Computed values

Measurements on Hf2Cu (I4/mmm) find a = 3.17, c = 11.133 Å (MoSi2 type). According to SCAN, MoSi2-type Hf2Cu has a lattice constant a of 3.132 Å and a c of 11.006 Å.
Measurements on RbI (Fm-3m) find a C44 of 2.8 GPa (295 K). According to revPBE, rock-salt RbI [Fm-3m] has a c33 of 15.3 GPa, a c44 of 3.1 GPa and a c66 of 3.1 GPa.
At the RPA level, Heusler Pd2ZrSn (at the r²SCAN equilibrium geometry) shows an atomization energy per atom of 4.93 eV atom⁻¹.
When KO2 (I4/mmm) is measured, the formation enthalpy is -282.8 kJ/mol (tetragonal CaC2 type, 298 K). According to vdW-DF3-opt2, tetragonal KO2 [I4/mmm] has an enthalpy of formation of -1.03 eV atom⁻¹.
As measured, Zn2PN3 (Cmc21) has a = 9.378, b = 5.477, c = 4.924 Å (powder X-ray diffraction, on the paper's own axes). According to B3LYP, Zn2PN3 [Cmc2_1] has a lattice constant a of 9.431 Å, a unit-cell parameter b of 5.504 Å and a c of 4.976 Å.
When KClO4 (Pnma) is measured, the band gap is 6.0 eV (approximate value). At the HSEsol level, barite-type KClO4 shows a calculated band gap of 8.12 eV.
According to vdW-DF3-opt2, Cs2TeI6 [Fm-3m] has an enthalpy of formation of -0.85 eV atom⁻¹.
At the HSEsol level, KEuSiS4 [P2_1] shows a lattice constant a of 6.449 Å, a unit-cell parameter b of 6.590 Å, a c of 8.543 Å and a β of 107.19 °.
When BaMoO4 (I41/a) is measured, the static permittivity is 9.84 (microwave dielectric measurement). At the HSE06 level, scheelite-type BaMoO4 shows an ε_s of 9.9.
At the r2SCAN+U level, delafossite CuFeO2 (remark: with PBEsol+U's ε∞) shows a frequency of the highest optical mode at Γ with LO–TO splitting of 687 cm⁻¹.
Experiment gives PtHg (P4/mmm) a volume of 16.88 Å³/atom (diffraction). According to r2SCAN0, PtHg [P4/mmm] has an atomic volume of 17.3 Å^3/atom.
When TiNi (P21/m) is measured, the volume is 13.64 Å³/atom (diffraction). At the r2SCANh level, CsCl-type TiNi shows an atomic volume of 13.7 Å^3/atom.